Calculated properties

Crystal & Space group & Case & expt. & Theory & Remark & Mean atomic volume [Å³/atom] \\
\hline
CaYB$_{2}$Se$_{6}$ & R-3 & - & - & GGA-PBEsol & - & 25.6 \\
CrGeO$_{3}$ & Pmma & ferromagnetic & - & rVV10 & - & 12.4 \\
Zr2Au2C & R-3m & - & - & vdW-DF3-opt2 & - & 17.2 \\
Au$_{2}$Cu$_{3}$NiGa$_{2}$ & Amm2 & - & - & HSE06 hybrid DFT & - & 14.0 \\
V$_{8}$Cr & I4/mmm & - & - & BEEF-vdW & - & 13.2 \\
NdSb$_{2}$O$_{4}$Cl & P4/mmm & - & - & BEEF-vdW & - & 16.9 \\
La5Cd2Sn & I4/mcm & -3.6% biaxial strain in the (001) plane & - & HSE12s & - & 33.1 \\
Sr$_{6}$AlInO$_{2}$ & Fm-3m & -0.75% isotropic strain within the (001) plane & - & PET-MAD-S 1.6 (machine-learned potential) & - & 28.0 \\
Cu$_{3}$Se$_{2}$ & R32 & +3.6% isotropic strain within the (0001) plane & unstrained Cu3Se2 (P-421m): volume = 17.54 Å³/atom (diffraction) & GGA-PBEsol & - & 16.8 \\
Y2Mn2Ga2Ge & C2/m & - & - & r2SCAN meta-GGA & - & 18.7 \\
GeSi$_{5}$ & P3m1 & uniaxial [11-20] strain of +2.4% & - & Tersoff (force field) & - & 20.7 \\
SrBi$_{2}$PbO$_{6}$ & R3 & - & - & SCAN & - & 16.2 \\
BrI & Cmcm & -3% isotropic strain within the (001) plane & - & PET-MAD-S 1.6+D3(BJ) (machine-learned potential) & doubtful: it relaxed to a cell whose proportions differ from the given one's by over 8% & 35.3 \\
VRu$_{3}$O$_{8}$ & C2/m & under an applied pressure of 5 GPa & - & MACE-MPA-0 (machine-learned potential) & doubtful: it relaxed to a cell whose proportions differ from the given one's by over 8% & 10.6 \\
InSbSSe$_{2}$ & P3m1 & uniaxial [11-20] strain of -1% & - & PET-OMAD-S+D3(BJ) (machine-learned potential) & - & 23.4 \\
La$_{2}$YNi$_{9}$ & R-3m & - & - & GGA-PBEsol & - & 14.3 \\
Sr$_{2}$Ni$_{2}$GeSi & P4mm & - & - & r2SCAN meta-GGA & - & 24.0 \\
Au2Pb5 & R-3m & - & - & GGA-PBEsol & - & 28.4 \\
MnS6F2 & C2/m & -1.2% biaxial strain in the (010) plane & - & r²SCAN+rVV10 & - & 18.2 \\
KNa$_{4}$Cl$_{5}$ & Immm & - & - & DFT-LDA & - & 22.0 \\
FeIn$_{2}$SnO$_{6}$ & R-3 & ferromagnetic & - & BEEF-vdW & - & 13.1 \\
In$_{2}$Cu$_{3}$SnSb$_{3}$ & Cm & uniaxial [010] strain of +3% & - & r2SCAN meta-GGA & - & 22.4 \\
Li2HgSiSe3Te & P1 & P1 order with 67% unlike pairs & - & MACE-MPA-0 (machine-learned potential) & - & 26.7 \\
Hg$_{2}$Cd$_{3}$Se$_{4}$Te & Imm2 & - & - & HSE06 hybrid DFT & - & 30.4 \\